How well do first-principles methods describe L12 Mn3Ge (Pm-3m)?

### Lattice constant a
| source | value | notes |
|---|---|---|
| r²SCAN | 3.783 Å | calculated |
| expt. | 3.802 Å | powder, X-ray Rietveld refinement |